GLLB-SC run on W₃MoSe₅Te₃ (P3m1), +4.5% [112̄0]/[0001] shear strain finished: computed smallest direct gap = 0.798 eV
HSE06@PBE run on NaAg₂Br₂I (P3m1) finished: computed smallest direct gap = 2.502 eV
PBE+D3(BJ) run on WMoS₃Se (P3m1) finished: computed smallest direct gap = 0.840 eV
LDA (VWN) run on YInGa₂O₆ (P3̄m1) finished: computed smallest direct gap = 2.182 eV
HSE06@PBE run on RbGaO₂ (Fd3̄m), -2% equibiaxial strain in (001) finished: computed smallest direct gap = 4.273 eV
HSE06@PBE run on InAlP₂ (P3m1), +1% equibiaxial strain in (0001) finished: computed smallest direct gap = 1.947 eV; vs experiment: In0.5Al0.5P (zincblende random alloy, F-43m): smallest direct gap 2.6 eV (film, low-temperature optical absorption)
GLLB-SC run on SnO2 (P-3m1) finished: computed smallest direct gap = 4.093 eV; vs experiment: SnO2 (P42/mnm): band gap 3.6 eV (n-type)
HSE06@PBE run on YLuO₃ (P3̄m1), biaxially strained by +1% in the (0001) plane, cell otherwise fixed finished: computed smallest direct gap = 6.106 eV